Calculated properties

[DFT (PBE)] MgFe2O4 (Imma): lattice constant a = 5.917 Å, lattice constant b = 5.996 Å, lattice constant c = 8.346 Å
[r2SCANh] barium bismuth indium sulfide (Ba2BiInS5) (No. 36): formation energy = -1.5 eV/atom
[DFT-LDA] full-Heusler Co2SnTi: lattice constant a = 5.938 Å; vs measured: a = 6.077 Å
[vdW-DF3-opt2] rutile F2Zn (No. 136): elastic constant C33 = 192 GPa, elastic constant C44 = 34.0 GPa, elastic constant C66 = 80.1 GPa; vs measured: C33 192.2 GPa, C44 39.5 GPa, C66 80.7 GPa
[LC-ωPBE] BaHgSe2 (Pmc21), on the r2SCAN+rVV10 structure: theoretical least direct gap = 5.88 eV; vs measured: band gap 1.56 eV (optical diffuse reflectance spectroscopy)
[PET-OMAD, Reuss's bound at 300 K, on a structure that the potential relaxed and DFT didn't] MgCu2-type Al2Ca: bulk modulus = 53 GPa; vs measured: bulk modulus 47 GPa
[r2SCAN+rVV10] BaNaO9P3 (No. 19): formation energy = -2.7 eV/atom
[PBE+U] B2Ni3O6 kotoite: static dielectric constant = 8
[HSE06 with spin-orbit coupling] Cl5Hg7InS6 (No. 2), at the r2SCAN geometry: theoretical least direct gap = 2.52 eV
[RPBE] hexagonal close-packed Tm: elastic constant C33 = 84.9 GPa, elastic constant C44 = 27.8 GPa, elastic constant C66 = 27.8 GPa; vs measured: C33 81.5 GPa (ultrasonic velocities at room temperature), C44 28.2 GPa (ultrasonic velocities at room temperature)
[HSE06+D3] chromium oxide (Cr2O3) (No. 167): isotropic shear modulus = 128 GPa, isotropic Young's modulus = 327 GPa, isotropic Poisson's ratio = 0.281, elastic constant C11 = 394 GPa, elastic constant C12 = 165 GPa, elastic constant C13 = 185 GPa; vs measured: shear modulus 123.2 GPa (eskolaite, single crystal, 298 K, isotropic average), Young's modulus 314 GPa (experimental value quoted through Pina et al.), Poisson's ratio 0.266 (isotropic average of measured elastic constants), C11 374 GPa (eskolaite, 298 K), C12 148 GPa (eskolaite, 298 K), C13 175 GPa (single crystal)
[r2SCAN+D3] BCMo2 (No. 63): bulk modulus = 342 GPa
[OFR2] tellurobismuthite (Bi2Te3): isotropic shear modulus = 15.1 GPa, isotropic Young's modulus = 36.9 GPa, isotropic Poisson's ratio = 0.224, elastic constant C11 = 63.8 GPa, elastic constant C12 = 16.8 GPa, elastic constant C13 = 12.7 GPa; vs measured: shear modulus 18 GPa (polycrystal, 300 K, resonant ultrasound), Young's modulus 32 GPa, C11 68.47 GPa (single crystal, 300 K), C12 21.8 GPa (280 K, ultrasound), C13 27 GPa (280 K, ultrasound)
[BLYP, Reuss's bound, as under hydrostatic pressure] α-Li2IrO3 (C2/m): bulk modulus = 102 GPa; vs measured: bulk modulus 106 GPa (single crystal, synchrotron single-crystal XRD to 3.8 GPa)
[BEEF-vdW, with its ensemble's spread] B2 ScAg (Pm-3m): formation energy = -0.2 eV/atom; vs measured: formation enthalpy -52.5 kJ/mol
[revPBE] B4C (No. 8): isotropic shear modulus = 196 GPa, isotropic Young's modulus = 459 GPa, isotropic Poisson's ratio = 0.169; vs measured: B4C (R-3m): Young's modulus 450 GPa (technical ceramic), Poisson's ratio 0.18 (typical polycrystalline ceramic, density 2.52 g/cm3); B4C (phase not stated): shear modulus 190 GPa (ceramic, 298 K, dense single-phase)
[G₀W₀@r2SCAN+U] spinel ZnFe2O4 (Fd-3m), on the r2SCAN+U structure: theoretical band gap = 3.1 eV; vs measured: band gap 1.92 eV (spinel)
[r2SCANh] Cl2NbS2 (No. 12), r2SCAN+rVV10 optimized structure: theoretical band gap = 2.3 eV; vs measured: band gap 1.89 eV (single crystal, 298 K, indirect, optical absorption)
[DFT (PBE)] α-NiS (P63/mmc): isotropic shear modulus = 16.5 GPa, isotropic Young's modulus = 47.6 GPa, isotropic Poisson's ratio = 0.442, elastic constant C11 = 176 GPa, elastic constant C12 = 139 GPa, elastic constant C13 = 98.2 GPa
[HSE06 hybrid DFT] Bi4Ge3O12 (No. 220), at the r2SCAN geometry: theoretical band gap = 4.9 eV; vs measured: band gap 4.1 eV (eulytite, 298 K, approximate)
[PBE0] Ni2SiO4 (Fd-3m): volume = 9 Å³/atom; vs measured: volume 9.30 Å³/atom (296 K, diffraction)
[r2SCAN0] BaO7P2Zn (No. 2) (remark: of the electrons alone, at long wavelengths): refractive index = 1.64, birefringence = 0.0410
[revPBE+D3] strontium oxide (SrO2) (No. 139): volume = 14 Å³/atom; vs measured: volume 13.76 Å³/atom (diffraction)
[r2SCANh] CsSmCdSe3 (Cmcm): volume = 33 Å³/atom; vs measured: volume 31.66 Å³/atom (153 K, diffraction)
[LAK] xenotime YPO4 (I41/amd) (remark: without LO-TO splitting): highest zone-center phonon frequency = 1053 cm-1; vs measured: highest zone-centre phonon 1058 cm⁻¹ (Raman)
[r2SCAN0] potassium molybdenum oxide (K2Mo3O10) (No. 15): static dielectric constant = 8; vs measured: static permittivity 5.6 (ceramic, microwave, sintered at 520 C)
[OFR2] antifluorite Na2S (No. 225): bulk modulus = 34 GPa; vs measured: bulk modulus 49.4 GPa (antifluorite)
[r2SCAN meta-GGA] spinel Cr2NiO4 (No. 227): spin moment of Ni = 1.57 μB, spin moment of Cr = 2.37 μB; vs measured: Cr2NiO4 (Fddd): ordered moment 1.83 μB (for Ni, 2 K, neutron powder diffraction), ordered moment 1.49 μB (for Cr, 2 K, neutron powder diffraction)
[vdW-DF3-opt2] strontium iron arsenide (SrFe2As2) (No. 139) (remark: without LO-TO splitting): highest zone-center phonon frequency = 295 cm-1; vs measured: highest zone-centre phonon 264 cm⁻¹ (tetragonal ThCr2Si2 type, 300 K, polarized Raman scattering)
[r2SCAN with independent particles and G0W0's gap, at long wavelengths] ReO3-type F3Sc, at the r2SCAN geometry: refractive index = 1.36, birefringence = 0.000; vs measured: refractive index 1.401 (at 589 nm)
[r2SCAN+rVV10] zirconium sulfide (ZrS3) (No. 11) (remark: the highest of several in any direction): LO phonon at Γ = 537 cm⁻¹
[vdW-DF-cx] calcite-type FeBO3 (R-3c): theoretical least direct gap = 0.77 eV